We ran r2SCAN on elemental ruthenium (Ru) (space group P63/mmc, #194) and found that its volume is 13.6 Å³ per atom.
When zinc(II) bromide (ZnBr2) (space group I41/acd, #142) is calculated with rev-vdW-DF2, the volume is 29.6 Å³ per atom. In the lab, it shows a volume of 29.42 Å³/atom (diffraction).
When cobalt dibromide (CoBr2) (space group P-3m1, #164) is calculated with rev-vdW-DF2 (remark: open d shells are described poorly without a U), the volume is 24.2 Å³ per atom.
When P4 Ti7 (space group C2/m, #12) is calculated with rev-vdW-DF2, the volume is 14.8 Å³ per atom.
When iridium monoboride (IrB) (space group Cmcm, #63) is calculated with rev-vdW-DF2, the volume is 11.4 Å³ per atom.
We ran rev-vdW-DF2 on molybdenum(V) chloride (MoCl5) (space group P-1, #2) (remark: has imaginary modes; open d shells are described poorly without a U) and found that its volume is 25.1 Å³ per atom. In the lab, MoCl5 (C2/m) shows a volume of 25.90 Å³/atom (diffraction).
We ran rev-vdW-DF2 on Ti1 Zn16 (space group Cmcm, #63) and found that its volume is 14.9 Å³ per atom. Experiment gives it a volume of 15.28 Å³/atom (diffraction).
When pentascandium octachloride (Sc5Cl8) (space group C2/m, #12) is calculated with rev-vdW-DF2 (remark: has imaginary modes; open d shells are described poorly without a U), the volume is 23.5 Å³ per atom.
We ran rev-vdW-DF2 on dinickel phosphide (Ni2P) (space group P-62m, #189) and found that its volume is 11.1 Å³ per atom. Experimentally, Ni2P (P-62m) has a volume of 11.17 Å³/atom (diffraction).
We ran rev-vdW-DF2 on NbP2 (space group C2/m) and found that its volume is 16.0 Å³ per atom.
We ran rev-vdW-DF2 on gamma′-tetranickel nitride and found that its volume is 10.2 Å³ per atom.
When δ-Ni2Al3 is calculated with rev-vdW-DF2, the volume is 13.7 Å³ per atom.
We ran rev-vdW-DF2 on hafnium(III) bromide (HfBr3) (space group P63/mcm, #193) (remark: has imaginary modes; open d shells are described poorly without a U) and found that its volume is 30.4 Å³ per atom.
We ran rev-vdW-DF2 on niobium(V) fluoride (NbF5) (space group C2/m, #12) (remark: has imaginary modes) and found that its volume is 14.7 Å³ per atom. Experimentally, NbF5 (C2/m) has a volume of 14.72 Å³/atom (diffraction).
When ruthenium tribromide (RuBr3) (space group P63/mcm, #193) is calculated with rev-vdW-DF2 (remark: has imaginary modes; open d shells are described poorly without a U), the volume is 26.6 Å³ per atom. Measurements on it find a volume of 26.69 Å³/atom (293 K, diffraction).
When Ru5Si3 (space group Pbam) is calculated with rev-vdW-DF2, the volume is 13.1 Å³ per atom.
When elemental tantalum (Ta) (space group Im-3m, #229) is calculated with RPBE, the volume is 18.6 Å³ per atom. In experiments on it, the volume is 18.06 Å³/atom (diffraction).
We ran rev-vdW-DF2 on TiP (space group P63/mmc) and found that its volume is 15.4 Å³ per atom.
We ran rev-vdW-DF2 on B2 ruthenium monoaluminide (space group Pm-3m, #221) and found that its volume is 13.4 Å³ per atom. Experiment gives it a volume of 13.39 Å³/atom (diffraction).
We ran rev-vdW-DF2 on Sc1 Zn2 (space group P63/mmc, #194) and found that its volume is 16.6 Å³ per atom.
We ran rev-vdW-DF2 on B2 RhZn and found that its volume is 13.5 Å³ per atom.
When C36 TaZn2 (space group P63/mmc, #194) is calculated with rev-vdW-DF2, the volume is 14.7 Å³ per atom.
When ScB12 (space group Fm-3m) is calculated with rev-vdW-DF2, the volume is 7.8 Å³ per atom. In the lab, ScB12 (Fm-3m) shows a volume of 7.80 Å³/atom (diffraction).
When B31 nickel monosilicide is calculated with rev-vdW-DF2, the volume is 12.1 Å³ per atom. Measurements on NiSi (Pnma) find a volume of 12.15 Å³/atom (diffraction).
When tungsten hemicarbide (W2C) (space group Pbcn, #60) is calculated with rev-vdW-DF2, the volume is 12.5 Å³ per atom.
When PdBr2 (space group C2/c) is calculated with rev-vdW-DF2 (remark: has imaginary modes), the volume is 27.8 Å³ per atom. In the lab, it shows a volume of 27.39 Å³/atom (diffraction).
When Pt7Zn12 (space group Pbam) is calculated with rev-vdW-DF2, the volume is 14.9 Å³ per atom. When it is measured, the volume is 14.51 Å³/atom (diffraction).
When vanadium metal (V) (space group Im-3m, #229) is calculated with rev-vdW-DF2 (remark: has imaginary modes), the volume is 13.2 Å³ per atom. Measurements on it find a volume of 13.78 Å³/atom (diffraction).
We ran rev-vdW-DF2 on C-type scandium(III) oxide and found that its volume is 11.9 Å³ per atom. Experimentally, it has a volume of 11.89 Å³/atom (296 K, diffraction).
We ran rev-vdW-DF2 on hcp zinc metal and found that its volume is 14.9 Å³ per atom. As measured, it has a volume of 15.21 Å³/atom (diffraction).
We ran rev-vdW-DF2 on σ-Ta2Al and found that its volume is 17.0 Å³ per atom.
When molybdenum(III) iodide (MoI3) (space group P63/mcm, #193) is calculated with rev-vdW-DF2 (remark: has imaginary modes; open d shells are described poorly without a U), the volume is 35.8 Å³ per atom.